Computed values

Calculations on As substituting for Se in Bi4 P6 Se18 [No. 2] (lattice site 2i, frac. coords [0.39, 0.83, 0.93]) with r²SCAN+rVV10 with HSE06 band edges yield a trap level Et − Ev (+/0) of 0.58 eV, a trap depth Ec − Et (+/0) of 1.46 eV, a trap level Et − Ev (0/−) of 0.66 eV and a trap depth Ec − Et (0/−) of 1.38 eV.
With r²SCAN with HSE06 band edges, we obtain for an O vacancy defect in Ba2 Ga1 In1 O5 [No. 74] (8g site at (0.25, 0.01, 0.25)) (remark: further charges may be stable) a trap level Et − Ev (2+/+) of 1.94 eV, a trap depth Ec − Et (2+/+) of 0.96 eV, a trap level Et − Ev (+/0) of 2.20 eV and a trap depth Ec − Et (+/0) of 0.71 eV.
Calculations on O6 Re1 Sr2 Tm1(331) surface [No. 225] (outermost layer 2 O (out of SrO3), subsurface Tm, SrO (out of SrO3) and Re and, on the other side, outermost layer 2 O (out of SrO3), subsurface SrO (out of SrO3) and Re) with DFT (r2SCAN) yield an avg. surface energy γs of 1.48 J/m^2 and a directionally averaged mean tensile surface stress f of 1.0 N/m.
Calculations on Fe2 Si1 Ti1(111) surface [No. 225] (outermost layer Fe, subsurface Si and, on the other side, outermost layer Ti, subsurface Fe) with DFT (r2SCAN) yield an avg. surface energy γs of 3.51 J/m^2 and a directionally averaged mean tensile surface stress f of 3.5 N/m.
Calculations on the (010) surface of BaCaSn2O6 [Pmn21] (ending in 2 O over BaSn2O, from the bulk band edges) with hybrid DFT (HSE06) yield an IP of 6.91 eV.
Calculations on Ca2 O5 S1(001) surface [No. 12] (outermost layer O, subsurface OS) with DFT (r2SCAN) yield a scalar surface stress ½ Tr f (positive if tensile) of 0.6 N/m.
Calculations on a neutral Ir vacancy defect in Ba4 Ir3 O10 [No. 14] (under Ir-rich growth conditions, 2a site at x = 0, y = 0, z = 0) with DFT (r2SCAN) yield a defect formation energy (no ionic relaxation) of 3.41 eV and a total magnetic moment change ΔM of 5.1 μB.
Calculations on a statistically disordered mixed crystal of Bi1.75Cr0.25S3 [No. 1] with r²SCAN+rVV10 (remark: The cell didn't keep the structure that is given, since its atoms moved up to 1.4 Å from their sites, so its values are those of a distorted form) yield a cell volume per atom of 25.4 A^3/atom.
With DFT (r2SCAN), we obtain for a complex of In substituting for Hf and Lu substituting for Hf in monoclinic hafnia a minimum energy found with respect to the nearest pair for charge -2 and defect–defect distance 4.54 Å of -0.04 eV.
With DFT (r2SCAN), we obtain for half-Heusler TiNiSb a cell volume per atom of 17.2 A^3/atom. Experimentally, TiNiSb (F-43m) has a volume of 16.92 Å³/atom (diffraction).
With r²SCAN+rVV10 with HSE06 band edges, we obtain for F substituting for Se in Cd1 Se2 Zn1 [No. 160] (Wyckoff 3a (0, 0, 0.62), at the chemical potential limit that most favors the defect) a formation energy for EF in the middle of the band gap of 0.47 eV.
With hybrid DFT (HSE06), we obtain for F vacancy diffusion in rock-salt rubidium fluoride (singly positive) a migration barrier for a nearest-neighbor hop of 3.99 Å of 0.60 eV.